Task: estimate the GGA-PBEsol result for Ca2ZrTiO6 [P4/mmm] (remark: doubtful).
Answer: electron effective mass m* 0.65 m0

Task: estimate the GGA-PBEsol result for a sheet of H2FeO2 (biaxial strain ε∥ = +1%).
Answer: net magnetization 0.80 Bohr magnetons per atom

Q: What does LDA give for WHfSe4 [P3m1]?
A: The formation energy is -0.76 eV per atom.

Q: What does r²SCAN give for PdNi3SiGe3 [Pm]?
A: The computed energy band gap is 0.00 eV.

Q: What does GGA-PBEsol give for monoclinic GaAlAs2 [Cm, #8]?
A: The V/N is 22.8 Å3/atom.

Q: What does PBE+U give for orthorhombic KMnTiO4 [Pmc2_1, #26]?
A: The maximum local spin moment is 3.890 μB.

Q: What does MACE-MPA-0 (machine-learned potential) give for rock-salt tin(II) telluride [Fm-3m, #225] (ε_biax = +1% in the (001) plane)?
A: The ΔE vs. the undeformed cell is 2.061 meV per atom and the ⟨σ∥⟩ (tension positive) is 0.987 GPa.

Q: What does LDA give for wurtzite zinc selenide (ε_biax = +1.5% in the (0001) plane)?
A: The electron effective mass m* is 0.08 m0.
Measurements on unstrained ZnSe (cubic, F-43m) find an electron mass of 0.16 m_e.

Q: What does GGA-PBE give for orthorhombic distrontium silicide (ε_biax = -1.5% in the (010) plane)?
A: The V/N is 32.9 Å3/atom.
Measurements on unstrained Sr2Si (Pnma) find a volume of 33.35 Å³/atom (diffraction).

Q: What does LAK give for K3NaCrCl6 [R-3m] (at 4 GPa)?
A: The net magnetization is 0.36 Bohr magnetons per atom.

Task: estimate the GGA-PBEsol result for TiO2(B) [C2/m].
Answer: V/N 11.8 Å3/atom
In the lab, TiO2 (P42/mnm) shows a volume of 10.41 Å³/atom (diffraction).

Task: estimate the GGA-PBE result for orthorhombic IrAl [Pnma, #62].
Answer: computed energy band gap 0.00 eV

Task: estimate the GGA-PBE result for monoclinic Cs6Cr2O5 [Cm, #8] (-0.5% uniaxial deformation along [100]).
Answer: maximum local spin moment 1.946 μB, ΔE vs. the undeformed cell 0.157 meV per atom and applied uniaxial stress (σ > 0 for tension) -0.198 GPa

Q: What does GGA-PBEsol give for tetragonal Ba2ZrPbO6 [I4/m, #87] (ε_biax = -0.8% in the (001) plane)?
A: The V/N is 14.9 Å3/atom.

Q: What does rev-vdW-DF2 give for trigonal SnSeS [P-3m1, #164] (using the MoSeS cell parameters)?
A: The average DOS within approximately ±0.4 eV of the Fermi level is 0.562 states/eV per atom.

Task: estimate the PET-MAD-S 1.6 (machine-learned potential) result for tetragonal ZnLa4HgSe8 [I-4, #82].
Answer: B0 44 GPa

Q: What does PET-OMat-S (machine-learned potential) give for orthorhombic Fe2Co3Pt [Cmmm, #65] (ε_biax = +0.8% in the (100) plane)?
A: The ΔE vs. the undeformed cell is 1.716 meV per atom and the ⟨σ∥⟩ (tension positive) is 2.778 GPa.

Task: estimate the GW (G₀W₀@PBE) result for rhombohedral Al2PAs [R3m, #160].
Answer: computed energy band gap 2.08 eV

Q: What does GGA-PBE give for trigonal InBP2 [P3m1, #156]?
A: The average DOS within approximately ±0.2 eV of the Fermi level is 0.106 states/eV per atom.

Task: estimate the PBE+D3(BJ) result for 1T-titanium ditelluride.
Answer: V/N 25.1 Å3/atom
In experiments on TiTe2 (P-3m1), the volume is 26.76 Å³/atom (diffraction).

Q: What does PW91 give for triclinic Zn4Sn2SiGeN8 [P1, #1]?
A: The electron effective mass m* is 0.15 m0.

Task: estimate the GGA-PBE result for PtBi2 [P-3m1] (started as P-3m1).
Answer: calculated density 12.11 g/cm^3, mean nearest-neighbour distance 2.797 Å, cell parameter a 4.169 Å, c-axis lattice parameter 5.587 Å and minimum Pt–neighbor distance d_min 2.797 Å
Experimentally, PtBi2 (pyrite, Pa-3) has a density of 13.526 g/cm³ (298 K).

Q: What does LDA give for a sheet of GeSSe (using the SnSSe cell parameters)?
A: The E_vac − E_CBM is 6.23 eV.

Task: estimate the rev-vdW-DF2 result for tetragonal RbZn4As3 [P4/mmm, #123] (-0.8% uniaxial deformation along [110]).
Answer: ΔE vs. the undeformed cell 0.170 meV per atom and applied uniaxial stress (σ > 0 for tension) -0.312 GPa